Q: What does GGA-PBE give for beta-silicon nitride in P63/m (+1.5% shear deformation between [11-20] and [1-100])?
A: The electron band mass is 0.50 m0.
When Si3N4 (amorphous) is measured, the electron mass is 0.5 m_e (film, approximate value).

Q: What does PET-MAD-S 1.6 (machine-learned potential) give for CrB-type HfNi?
A: The cell volume per atom is 16.0 Å³/atom.

Q: What does PET-OMat-S (machine-learned potential) give for CeCu2Ge2 in I4/mmm (+1.5% equibiaxial strain in (001))?
A: The total energy per atom referenced to zero strain is 2.870 meV/atom and the average in-plane stress (tensile positive) is 1.621 GPa.

Task: estimate the PET-MAD-S 1.6 (machine-learned potential) result for InGaAlN3 in Cm.
Answer: frequency of the lowest Γ-point optical mode (negative values denote imaginary frequencies) 95.07 cm^-1

Task: estimate the revPBE result for GaTaCGe in R3m (remark: doubtful: it includes the strain energy of another functional's geometry).
Answer: formation energy 0.28 eV per atom

Q: What does GGA-PBEsol give for wurtzite Si0.5Ge0.5 (+1.2% equibiaxial strain in (0001))?
A: The total energy per atom referenced to zero strain is 3.773 meV/atom and the average in-plane stress (tensile positive) is 2.321 GPa.

Task: estimate the GGA-PBE result for LaYO3 (lanthanum yttrium oxide) in P3m1 (+2.4% equibiaxial strain in (0001)).
Answer: frequency of the lowest Γ-point optical mode (negative values denote imaginary frequencies) 111.8 cm^-1, mean electronic dielectric constant ε∞ 4.645, mean long-wavelength refractive index 2.155 and birefringence (ne − no) -0.026

Q: What does GGA-PBE give for Na3H6TaO7 in R3 (+1.6% equibiaxial strain in (0001))?
A: The total energy per atom referenced to zero strain is 0.861 meV/atom and the average in-plane stress (tensile positive) is 1.049 GPa.

Task: estimate the PET-OMat-S (machine-learned potential) result for CdZnSiTe4 in Ama2.
Answer: cell volume per atom 33.7 Å³/atom

Q: What does GGA-PBE give for Ga2AlN3 in Cc (-2% biaxial strain in the (001) plane)?
A: The lattice constant a is 5.400 Å, the unit cell dimension b is 9.352 Å, the lattice constant c is 5.537 Å, the density ρ is 5.236 g/cm3, the mean NN distance is 1.899 Å and the shortest Al–neighbor distance in the first coordination shell is 1.875 Å.

Q: What does LDA give for Ba2ZrTiO6 in Fm-3m (+2% uniaxial strain parallel to [001]) (remark: doubtful)?
A: The mh* (harmonic average over directions) is 1.193 m0.

Q: What does PET-MAD-S 1.6 (machine-learned potential) give for MnP-type WP in Pnma (-1% uniaxial strain along [100])?
A: The cell volume per atom is 14.5 Å³/atom.
When unstrained WP (Pnma) is measured, the volume is 14.39 Å³/atom (diffraction).